Calculated properties

crystal; symmetry; case; functional; mean atomic volume [A^3/atom]; experiment
rhombohedral LaOF; -; -; PET-OMAD-S (machine-learned potential); 16.3; volume = 15.96 Å³/atom (diffraction)
hexagonal close-packed Lu; -; -; PBE; 29.2; volume = 29.50 Å³/atom (diffraction)
fcc Li; -; -; AM05; 20.1; volume = 21.35 Å³/atom (diffraction)
wurtzite MgSe; P63mc, No. 186; -; SCAN; 26.0; -
rock-salt GeS; -; -; PET-OMat-S (machine-learned potential); 20.1; GeS (Pnma): volume = 20.54 Å³/atom (diffraction)
hexagonal TaZrC2; P-6m2, No. 187; -; PBEsol; 12.2; -
cubic AuI; F-43m, No. 216; -; PBEsol; 32.3; AuI (P42/ncm): volume = 32.48 Å³/atom (diffraction)
periclase (MgO); -; -1.6% uniaxial strain along [001]; LAK; 9.2; unstrained MgO (Fm-3m): volume = 9.33 Å³/atom (298 K, diffraction)
YCdGe; P63/mmc; -; PBEsol; 21.4; -
rock-salt CaO; Fm-3m; at 15 GPa; PET-MAD-S 1.6 (machine-learned potential); 12.4; CaO (Fm-3m) at ambient pressure: volume = 13.94 Å³/atom (298 K, diffraction)
3R-CuScO2; -; -; PBEsol; 12.6; volume = 12.75 Å³/atom (diffraction)
H-phase Ti2CS; -; +2% biaxial strain in the (0001) plane; r2SCAN; 12.8; unstrained Ti2CS (P63/mmc): volume = 12.49 Å³/atom (diffraction)
tetragonal Ru2Al3; I4/mmm, No. 139; -; r2SCAN; 13.5; -
YGaN2; P3m1; -2% biaxial strain in the (0001) plane; SevenNet-l3i5 (machine-learned potential); 14.9; -
tetragonal WCu2Pt; P4/mmm, No. 123; -; PBEsol; 13.5; -
V2AlC MAX phase; P63/mmc; at 12 GPa; PBEsol; 11.0; -
tetragonal LiBGeO4; I-4, No. 82; -; PET-MAD-S 1.6 (machine-learned potential); 10.0; volume = 9.99 Å³/atom (diffraction)
delafossite AgInO2; -; -; PBEsol; 14.6; volume = 14.63 Å³/atom (diffraction)
TiSiC2; P-4m2; -1% biaxial strain in the (110) plane; PET-OMat-S (machine-learned potential); 11.9; -
ScYAl2N4; R3m; -; PET-MAD-S 1.6 (machine-learned potential); 10.6; -
Cu2Al3; P-3m1; +2% biaxial strain in the (0001) plane; rVV10; 15.7; -
rock-salt LaTe; Fm-3m, No. 225; -; rev-vdW-DF2; 34.1; volume = 33.32 Å³/atom (diffraction)
Heusler ScPt2In; -; -; PBEsol; 17.2; -
rock-salt MgS; Fm-3m, No. 225; -; LDA; 16.9; volume = 17.61 Å³/atom (diffraction)
CaMg3O4; Pm-3m; -; PET-OMAD-S (machine-learned potential); 10.6; -
fcc Au; -; -; PBE; 17.9; volume = 16.96 Å³/atom (diffraction)
tetragonal CaCrSe4; I41/amd, No. 141; -; PET-OMAD-S (machine-learned potential); 27.1; -
cubic AlSb; F-43m, No. 216; -3% uniaxial strain along [110]; PBE; 29.8; unstrained AlSb (F-43m): volume = 28.86 Å³/atom (diffraction)
CaC2-I; I4/mmm; +1.5% uniaxial strain along [110]; PW91; 16.3; unstrained CaC2 (P-1): volume = 16.32 Å³/atom (diffraction)
C15 ScAl2; Fd-3m; -; PBE; 18.2; -
trigonal TaWC; P3m1, No. 156; -; PBEsol; 12.9; -
tetragonal ZrPd2; I4/mmm, No. 139; -; LDA; 16.3; -